CdAs2 (cadmium arsenide) [I4_122], Au_{As} defect, 1 of 16 replaced by PBEsol => substitution energy 1.2 eV
Mo-Rh-Al compound MoRh2Al [P4/mmm], (110) surface, 9.9 Å thick film by PBEsol => surface energy 2.8 J/m²
ZrTiCoPd [P4mm], (110) surface, 8.3 Å film by WC (remark: doubtful: it includes the strain energy of another functional's geometry) => surface energy 1.8 J/m²
ZnTe [F-43m], Cd substituting for Zn, 12.5% Cd by vdW-DF => theoretical widest gap near the Fermi level 1.204 eV, theoretical gap between filled and empty levels 1.204 eV; vs experiment: undoped ZnTe (F-43m): band gap = 2.26 eV